Calculated properties

Sn₄Se₃S in Cm, no. 8 was studied in r2SCAN+rVV10, where its formation energy equals -0.49 eV per atom. InAl₃PAs₃ in Pmm2, no. 25 (at p = 4 GPa) was studied in r²SCAN (remark: without LO-TO splitting), where its highest zone-center phonon equals 440 cm⁻¹. Hf₄Nb₄InSn in Cmmm, no. 65 was studied in PET-OMat-S (machine-learned potential), where its lowest optical phonon at the zone centre (negative if imaginary) equals 63.32 cm⁻¹. Within GGA-PBEsol, TiAg₄Al in Cmmm, no. 65 (remark: without LO-TO splitting) is found to have a highest zone-center phonon of 248 cm⁻¹. Within r²SCAN, Sr4As2HBr in R-3m is found to have a lowest optical phonon at the zone centre (negative if imaginary) of 38.33 cm⁻¹, a mean electronic relative permittivity of 5.478 and a long-wavelength refractive index (mean over directions) of 2.341. Within r²SCAN, LaLuV₂O₈ in I4̄m2, no. 119 (+1% (001) biaxial strain) (remark: without LO-TO splitting) is found to have a highest zone-center phonon of 903 cm⁻¹. Within GGA-PBEsol, KGeSb in P63mc (remark: doubtful: the gap is so narrow that the bands may be inverted) is found to have an electron effective mass of 0.07 electron masses. Within HSE06, Fr₂Na₃Br₂Cl₃ in Cm, no. 8 (remark: doubtful: it includes the strain energy of another functional's geometry) is found to have an energy of mixing from Fr2Na3Br5 and Fr2Na3Cl5 in the C2/m structure of 2.353 meV/atom. KRb₃Pd₂H₄ in Amm2, no. 38 (-1.6% uniaxial deformation along [010]) was studied in MACE-MPA-0 (machine-learned potential), where its volume equals 23.1 Å³ per atom. Ba2Se3 in I41md was studied in HSE06, where its formation energy equals -1.80 eV per atom. CdCoNiPb in F-43m was studied in r2SCAN+SOC, where its density of states within about 0.2 eV of the Fermi level equals 0.383 states/eV per atom, its largest spin moment on one atom equals 1.625 μB and its largest orbital moment on one atom, in size equals 0.094 μB. YRh₂Ga₂ in Fmmm, no. 69 was studied in PET-MAD-S 1.6 (machine-learned potential), where its volume equals 17.5 Å³ per atom. Within HSE06, fluorite-type AuIn₂ (under biaxial strain of +1% in the (110) plane, other dimensions fixed) (remark: without LO-TO splitting) is found to have a highest zone-center phonon of 113 cm⁻¹. Within HSE06, NbVO₅ in P4/nmm, no. 129 (at p = 9 GPa) is found to have a volume of 12.4 Å³ per atom. Within GGA-PBEsol, GeSiC₂ in P4̄m2, no. 115 (+2.4% (001) biaxial strain) is found to have a calculated band gap of 1.62 eV. CaAuAs in P6₃mc, no. 186 was studied in GGA-PBEsol, where its bulk modulus equals 64 GPa. Sc₂O₃ in R3̄, no. 148 was studied in SCAN+rVV10, where its volume equals 12.3 Å³ per atom. In the lab, Sc2O3 (Ia-3) shows a volume of 11.80 Å³/atom (diffraction). RbCoSe₂ in I4̄m2, no. 119 was studied in PET-OMat-S (machine-learned potential), where its bulk modulus equals 38 GPa. Within r²SCAN, Y3RhAl3Sn2 in P-62m is found to have a resistivity from phonons at 300 K (in the basal plane) of 36.17 μΩ cm, a resistivity from phonons at 300 K (along c) of 32.99 μΩ cm, an electron-phonon coupling constant λ of 0.257 and an electrons' mean free path at 300 K of 9.456 nm. Within SevenNet-l3i5 (machine-learned potential), In₆GaP₄As₃ in R3m, no. 160 is found to have a volume of 26.9 Å³ per atom. SnS₂ in Fd3̄m, no. 227 (-2.4% uniaxial deformation along [001]) was studied in LDA, where its volume equals 22.1 Å³ per atom. ZnIn₂O₄ in R3m, no. 160 was studied in r2SCAN+D3(BJ), where its calculated band gap equals 1.06 eV. Within HSE06, PdNi2Tl in P4/mmm (remark: doubtful; without LO-TO splitting) is found to have a highest zone-center phonon of 183 cm⁻¹. TaWNb₄ in Cmmm, no. 65 was studied in r²SCAN, where its density of states within about 0.2 eV of the Fermi level equals 1.143 states/eV per atom, its shear modulus (Hill average) equals 38.81 GPa, its Young's modulus (Hill average) equals 109.3 GPa, its Poisson's ratio (Hill average) equals 0.408, its longitudinal speed of sound in a polycrystal equals 4.635 km/s and its transverse speed of sound in a polycrystal equals 1.830 km/s. ScCo₂Pb in Fm3̄m, no. 225 was studied in HSE06 (remark: doubtful), where its formation energy equals -0.29 eV per atom. Fr₂Au₆Se₃S in Cm, no. 8 was studied in HSE06, where its calculated smallest direct gap equals 2.508 eV. RuPtZnAl in F-43m was studied in GGA-PBEsol (remark: without LO-TO splitting), where its highest zone-center phonon equals 305 cm⁻¹. Sr₆SnS₈ in Fm3̄m, no. 225 was studied in SCAN, where its electron effective mass equals 0.39 electron masses. Within r²SCAN, In₃GaS₃Se₃ in R3, no. 146 (-1% (0001) biaxial strain) is found to have a lattice constant a of 6.593 Å, a lattice constant c of 18.09 Å, a density of 5.467 g/cm³, a mean distance to the nearest neighbour of 2.555 Å, a shortest distance from Se to its first shell of neighbours of 2.636 Å and a longest distance from Se to its first shell of neighbours of 2.812 Å. Ag3Sb in Pmmn was studied in LDA, where its formation energy equals 0.04 eV per atom. Experiment gives it a formation enthalpy of 1.13 kJ/mol (powder, EMF of galvanic cells). ScGaZnO4 in R3m was studied in DSH, where its calculated band gap equals 5.59 eV. Hg₃Se₂Te in Imm2, no. 44 was studied in MN15-L, where its calculated band gap equals 0.00 eV.